## NbTi2RuN4 [No. 156]
r2SCAN meta-GGA results
D(E) averaged from about 0.2 eV below to about 0.2 eV above E_F: 0.536 states/eV per atom

## Ga2Al4AsSb5 [P3m1]
GGA-PBEsol results
remark: without LO-TO splitting
highest Γ-point phonon frequency: 350 1/cm

## AuCa [No. 63]
DFT-LDA results
D(E) averaged from about 0.2 eV below to about 0.2 eV above E_F: 0.537 states/eV per atom

## ZrTiPdPtSi2 [I212121]
MS1 results
remark: doubtful
electron effective mass m*: 1.24 mₑ

## Pb6SnTe7 [No. 166]
GGA-PBEsol results
ΔE_f: -0.4 eV atom⁻¹

## VIrCo [No. 194], ε_biax = -0.75% in the (0001) plane
SG4 results
volume per atom: 12 A^3/atom

## BeHF [No. 24]
SevenNet-l3i5 (machine-learned potential) results
largest normal-mode wavenumber at the simulation cell's Brillouin-zone center: 2134 1/cm
ΔH_mix relative to BeH2 (I-42d) and BeF2 (I-42d): 8.517 meV/atom

## Pb2HfTiO6 [Imm2]
SevenNet-l3i5+D3(BJ) (machine-learned potential) results
B_0: 112 GPa

## ordered Cs0.25K0.25Rb0.5LiTe [No. 107]
r2SCAN meta-GGA results
remark: without LO-TO splitting
highest Γ-point phonon frequency: 318 1/cm

## tin dibromide [No. 12]
rVV10 results
frequency of the lowest Γ-point optical mode (negative values denote imaginary frequencies): 24.28 1/cm

## ordered Cd0.25Zn0.75Te0.25Se0.75 [No. 6]
HSE06 hybrid DFT results
average distance from Se to its 4 nearest neighbors: 2.534 Å
average distance from Te to its 4 nearest neighbors: 2.666 Å

## In5N2AsSb2 [No. 8]
SCAN+rVV10 results
calculated band gap E_g: 0.0 eV

## ordered In0.375Ga0.625As [No. 160], with the lattice vectors of In3Ga5P8
r2SCAN meta-GGA results
calculated band gap E_g: 0.8 eV

## ordered Hf0.75Zr0.25Se2 [No. 164]
HSE06 hybrid DFT results
remark: doubtful: it includes the strain energy of another functional's geometry
ΔE_f: -1.5 eV atom⁻¹

## SnCd3SSe3 [No. 160]
GGA-PBEsol results
volume per atom: 23 A^3/atom

## Sc2N [I41/amd]
GGA-PBEsol results
elastic stiffness c33: 166.3 GPa
elastic stiffness c44: 88.93 GPa
VRH Poisson's ratio: 0.227
longitudinal sound velocity v_l (polycrystalline): 7.793 km s⁻¹
shear sound speed (polycrystalline): 4.629 km s⁻¹
elastic Debye temperature θ_D: 611.7 K

## HfRuVSi2 [No. 119]
r2SCAN meta-GGA results
remark: doubtful
ΔE_f: -0.6 eV atom⁻¹

## InAl5 [No. 47]
r2SCAN meta-GGA results
remark: doubtful
D(E) averaged from about 0.2 eV below to about 0.2 eV above E_F: 0.359 states/eV per atom

## Ti5Te [No. 12]
GGA-PBEsol results
D(E) averaged from about 0.2 eV below to about 0.2 eV above E_F: 1.187 states/eV per atom
polycrystalline shear modulus in the Voigt-Reuss-Hill approximation: 53.04 GPa
E_VRH: 138.5 GPa
VRH Poisson's ratio: 0.306
longitudinal sound velocity v_l (polycrystalline): 5.662 km s⁻¹
shear sound speed (polycrystalline): 2.994 km s⁻¹

## lutetium sesquioxide [No. 62]
r2SCAN meta-GGA results
remark: without LO-TO splitting
highest Γ-point phonon frequency: 628 1/cm
experiment: Lu2O3 (Ia-3): highest zone-centre phonon 612 cm⁻¹ (Raman)

## LaSc3S4 [No. 221], ε_biax = +1.5% in the (001) plane
WC results
D(E) averaged from about 0.2 eV below to about 0.2 eV above E_F: 0.585 states/eV per atom
E_strained − E_unstrained: 6.753 meV/atom
direction-averaged in-plane stress σ_ip (positive for tension): 3.573 GPa

## Hf2MoN3 [Immm]
GGA-PBEsol results
ΔE_f: -1.4 eV atom⁻¹

## MgHf4InC2 [No. 187]
HISS results
calculated band gap E_g: 0.0 eV

## CuAu-ordered copper indium ditelluride
r2SCAN meta-GGA results
remark: without LO-TO splitting
highest Γ-point phonon frequency: 178 1/cm